First-principles data

## D019 Mn3Ga (P63/mmc), on the lattice of Mn3Sn
DFT (PBEsol) results
total magnetic moment per atom: 2.07 Bohr magnetons per atom
expt.: unstrained Mn3Ga (Ni3Sn type (D0_19), P63/mmc): saturation moment per atom = 0.015 μB (0 K, from saturation magnetization)

## ordered AlAs0.5Sb0.5 (R3m), +1.5% biaxial strain in the (0001) plane
GW (G₀W₀@PBE) results
theoretical bandgap energy: 1.26 eV

## ordered Mg0.2Hg0.4Zn0.4S (Imm2)
DFT (PBEsol) results
CBM effective mass: 0.13 m0

## In3Al3PAs5 (P3m1)
DFT (LDA) results
hole effective mass (harmonic mean over directions): 0.131 m0
modulus of rigidity (Hill average): 34.20 GPa
Hill Young's modulus EH: 88.00 GPa
elastic modulus C11: 120.5 GPa
elastic modulus C12: 45.59 GPa

## Pb3Hf2SnO9 (P3m1)
MACE-MPA-0 (machine-learned potential) results
remark: without LO-TO splitting
highest phonon wavenumber at q = 0 (without LO–TO splitting): 740 cm⁻¹

## antifluorite potassium selenide, +1.5% biaxial strain in the (001) plane
DFT (r2SCAN) results
strain energy per atom: 1.628 meV/atom
half-trace of the in-plane stress tensor (compression negative): 0.491 GPa

## cubic perovskite SrNbO3 (Pm-3m), +1% uniaxial strain along [001]
DFT (PBEsol) results
mean atomic volume: 13.0 Å³ per atom
expt.: unstrained SrNbO3 (Pnma): volume = 13.07 Å³/atom (diffraction)

## TiW (Pm-3m), -2.4% uniaxial strain along [111]
DFT (PBE) results
mean atomic volume: 16.0 Å³ per atom

## In2AlP3 (P3m1)
SevenNet-l3i5+D3(BJ) (machine-learned potential) results
modulus of rigidity (Hill average): 33.66 GPa
Hill Young's modulus EH: 85.62 GPa
elastic modulus C11: 109.4 GPa
elastic modulus C12: 37.04 GPa
elastic modulus C13: 35.44 GPa
elastic modulus C33: 129.3 GPa

## spinel ZnGa2O4 (Fd-3m)
DFT (PBEsol) results
a-axis length: 8.352 Å
mass density: 6.130 g cm⁻³
average nearest-neighbor distance ⟨dNN⟩: 1.980 Å
shortest Zn nearest-neighbour distance: 1.973 Å
largest Zn–ligand distance in the first coordination shell: 1.973 Å
expt.: a = 8.334 Å (cubic normal spinel), density = 6.1544 g/cm³

## B1 niobium carbide, +1.6% biaxial strain in the (001) plane
DFT (PBEsol) results
lowest ω_opt(Γ) (< 0 if imaginary): 489.9 cm⁻¹

## MgMnSe2 (Cm), on the lattice of MgMnS2
DFT (PBE) results
avg. Fermi velocity vF: 2.710 10⁵ m/s
spin polarization near EF: -0.07 %
maximum local spin moment: 4.129 Bohr magnetons

## lead titanate (P4mm)
DFT (LDA) results
theoretical bandgap energy: 1.49 eV

## RbLuSe2 (R-3m), +1.5% uniaxial strain along [0001]
hybrid DFT (HSE06) results
theoretical smallest valence-to-conduction band gap at the same k-point: 3.375 eV

## hexagonal diamond silicon
EDIP (force field) results
bulk modulus: 100 GPa
expt.: Si (Fd-3m): bulk modulus = 97.8 GPa

## SrPbCl4 (R-3m), +3% uniaxial strain along [11-20]
WC results
theoretical bandgap energy: 4.10 eV

## Si3CGe2 (P3m1), -1.5% biaxial strain in the (10-10) plane, other dimensions held
DFT (PBEsol) results
N(E) within ~0.2 eV of EF: 0.152 states/eV per atom
half-trace of the in-plane stress tensor (compression negative): -3.927 GPa

## MgCuO2 (P3m1)
vdW-DF-C09 results
remark: doubtful: it includes the strain energy of another functional's geometry
ΔHf: -1.70 eV per atom

## B2 ruthenium monosilicide
DFT (r2SCAN) results
a-axis length: 2.915 Å
mass density: 8.658 g cm⁻³
average nearest-neighbor distance ⟨dNN⟩: 2.525 Å
expt.: a = 2.909 Å (CsCl type), density = 8.5 g/cm³ (β, B2)

## HfZr2SnO8 (C222)
mBJ results
remark: doubtful
CBM effective mass: 1.09 m0

## SiAsCl (Ima2)
HSE06@PBE results
theoretical smallest valence-to-conduction band gap at the same k-point: 1.843 eV

## MnH2O2 (P-3m1), on the lattice of MgH2O2
r2SCAN+rVV10 results
modulus of rigidity (Hill average): 42.12 GPa
Hill Young's modulus EH: 111.4 GPa
elastic modulus C11: 191.0 GPa
elastic modulus C12: 97.82 GPa
elastic modulus C13: 64.17 GPa
elastic modulus C33: 132.8 GPa

## Ta2NbAsO10 (Amm2)
DFT (PBE) results
mass density: 4.999 g cm⁻³
average nearest-neighbor distance ⟨dNN⟩: 1.822 Å
a-axis length: 7.023 Å
b lattice parameter: 7.034 Å
c-axis length: 9.276 Å
average As-site bond length (3 nearest neighbors): 1.725 Å

## IrWS (Pmn21)
PET-MAD-S 1.6 (machine-learned potential) results
remark: doubtful: it relaxed to a cell whose proportions differ from the given one's by over 8%; without LO-TO splitting
highest phonon wavenumber at q = 0 (without LO–TO splitting): 407 cm⁻¹